DFT results

ZrBaN$_{2}$ (No. 129); r2SCAN+rVV10; bulk modulus K 111 GPa
Re$_{2}$Hf$_{3}$Mg (No. 123); r²SCAN; bulk modulus K 115 GPa
ReWSi (No. 62), spin-paired calculation; r²SCAN; bulk modulus K 293 GPa
Sc$_{6}$Y$_{2}$O$_{3}$ (No. 139); r²SCAN; bulk modulus K 83 GPa
AlAcSi$_{2}$ (No. 164); r²SCAN; bulk modulus K 73 GPa
Cu4Zn3 (R-3m); r²SCAN; bulk modulus K 139 GPa
CoCuO$_{2}$ delafossite; r²SCAN; bulk modulus K 206 GPa
PdMgEu (No. 62); GGA-PBE; bulk modulus K 50 GPa
RbMgAs (P63/mmc); r2SCAN+rVV10; bulk modulus K 28 GPa
K2HAsO4 (P21); r²SCAN; bulk modulus K 34 GPa
CuTlS (No. 129); r2SCAN+rVV10; bulk modulus K 37 GPa
FeTiH$_{2}$ (No. 65); GGA-PBE; bulk modulus K 166 GPa
Ir$_{2}$ScLu (No. 225); GGA-PBE; bulk modulus K 156 GPa
ZrO$_{2}$ (No. 15); GGA-PBE; bulk modulus K 164 GPa; vs experiment: ZrO2 (P21/c): bulk modulus 187 GPa (single crystal, average of single-crystal elastic constants from Brillouin scattering)
EuMgPd2 (P63/mmc); GGA-PBE; bulk modulus K 60 GPa
MnO$_{2}$ (No. 176); r2SCAN+U; bulk modulus K 156 GPa; vs experiment: MnO2 (pyrolusite, P42/mnm): bulk modulus 260 GPa (isothermal)
CoAsO$_{4}$ (No. 65), spin-paired calculation; r2SCAN+U; bulk modulus K 262 GPa
Mg$_{4}$BaGe$_{3}$ (No. 123); r²SCAN; bulk modulus K 52 GPa
TiNbO2 (R-3m); r²SCAN; bulk modulus K 240 GPa
PX-phase TiPbO$_{3}$; r2SCAN+rVV10; bulk modulus K 74 GPa; vs experiment: TiPbO3 (tetragonal perovskite, P4mm): bulk modulus 85.7 GPa (X-ray diffraction)
Cd$_{2}$AsCl$_{2}$ (No. 14); r²SCAN; bulk modulus K 35 GPa
Ir$_{3}$OsNi$_{2}$ (No. 123); r²SCAN; bulk modulus K 307 GPa
RbBi2CuTe2Se2 (Cmcm); r2SCAN+rVV10; bulk modulus K 38 GPa
NiFeZr$_{2}$Si$_{2}$ (No. 189), spin-paired calculation; r²SCAN; bulk modulus K 178 GPa
Ba(OH)Cl·2H$_{2}$O (No. 129); r2SCAN+rVV10; bulk modulus K 32 GPa
SnAuLa (No. 186); r²SCAN; bulk modulus K 74 GPa
γ-InSe (No. 160); r²SCAN; bulk modulus K 19 GPa; vs experiment: bulk modulus 35 GPa (3-layer polytype, ultrasonic measurement)
BiAgCa$_{2}$ (No. 11); r2SCAN+rVV10; bulk modulus K 42 GPa
Mg3Pd (Cmcm); GGA-PBE; bulk modulus K 54 GPa
FeBe4Al (F-43m); GGA-PBE; bulk modulus K 152 GPa
Zn$_{2}$RhSr (No. 166); r²SCAN; bulk modulus K 69 GPa
IrReSi$_{2}$ (No. 4); r2SCAN+rVV10; bulk modulus K 213 GPa